DFT results

optB88-vdW gives MoSi2-type AlAu₂ (remark: without LO-TO splitting) a highest phonon wavenumber at q = 0 (without LO–TO splitting) of 172 cm^-1.
MACE-MPA-0 (machine-learned potential) predicts that Hf2ZrWN4 [P3m1] has a softest optical mode frequency at q = 0 (negative if unstable) of 70.05 cm^-1.
PET-MAD-S 1.6 (machine-learned potential) gives tetragonal Ta₃Al₂ [P4/mbm, #127] a polycrystalline shear modulus in the Voigt-Reuss-Hill approximation of 114.5 GPa, a VRH-averaged elastic modulus E of 280.6 GPa, an elastic modulus C11 of 312.5 GPa, an elastic modulus C12 of 100.5 GPa, an elastic modulus C13 of 113.7 GPa and an elastic modulus C33 of 255.9 GPa.
HSE06 predicts that monoclinic Ga₂Al₂P₃Sb [Cm, #8] has a density ρ of 3.781 g/cm^3, an average nearest-neighbor distance of 2.397 angstrom, a lattice parameter along the a axis of 13.22 angstrom, a lattice constant b of 3.984 angstrom, a unit-cell parameter c of 6.910 angstrom and a β (conventional cell) of 99.96 deg.
rev-vdW-DF2 gives trigonal Pb₂CdI₆ [P-31m, #162] a softest optical mode frequency at q = 0 (negative if unstable) of 18.72 cm^-1.
PBEsol predicts that trigonal Na₂ThAs₂ [P-3m1, #164] (remark: doubtful) has an orientationally averaged effective hole mass (harmonic average) of 0.935 mₑ.
Experiment gives unstrained BeO (P42/mnm) a volume of 6.97 Å³/atom (diffraction). PBEsol predicts that tetragonal beryllium oxide [P4₂/mnm, #136] (+2% (110) biaxial strain) has a cell volume per atom of 7.4 Å3/atom.
r2SCAN gives orthorhombic Sc₃Sb₂Se [Immm, #71] (-1.2% axial strain in the [100] direction) a cell volume per atom of 23.6 Å3/atom.